First-principles data

## rhombohedral silver tantalate (R3c, No. 161)
revPBE+D3 results
computed band-gap energy: 2.01 eV

## gahnite (zinc aluminate)
HSE06 results
remark: the highest of several
LO phonon frequency at Γ: 837 cm^-1

## Ba2InSbSe5 (Cmc2_1, No. 36), at the r2SCAN+rVV10 geometry
QSGW results
computed direct gap Eg^dir: 2.63 eV

## Bi6Cu3IS10 (Pnma, No. 62), at the r2SCAN geometry
CAM-B3LYP results
computed direct gap Eg^dir: 3.83 eV

## spinel manganese thiochromite
MS2 results
longitudinal elastic wave velocity: 6.08 km s⁻¹
vT: 3.15 km s⁻¹
characteristic Debye temperature Θ: 396 K

## BiO9SmW2 (Pnma, No. 62)
GGA-PBE results
remark: 4f levels left out
computed direct gap Eg^dir: 3.12 eV

## cubic mercuric telluride (F-43m, No. 216)
vdW-DF3-opt2 results
bulk elastic modulus: 38 GPa
experimental value: bulk modulus 45.5 GPa

## orthorhombic alpha-copper thiocyanate
rVV10 results
atomic volume: 16.6 Å3/atom
experimental value: volume 16.53 Å³/atom (diffraction)